First-principles data

Cs4Li4Te3Se [I4mm] by r2SCAN+D3(BJ) (remark: doubtful: it includes the strain energy of another functional's geometry) -> ΔHf -1.30 eV/atom
beryllium monosulfide [#136], +1% [001] uniaxial strain by HSE06+BSE -> index of refraction n at a wavelength of 589 nm accounting for electron-hole attraction 2.384
GaAl2N3 [#44] by PBEsol -> calculated lowest direct band-gap energy E_dir 3.198 eV [measured: GaAl2N3 (alloy, P63mc): band gap 4.87 eV (film, optical transmittance and reflectance)]
CuBiIn4 [P4/mmm] by HSE06 -> calculated E_gap 0.00 eV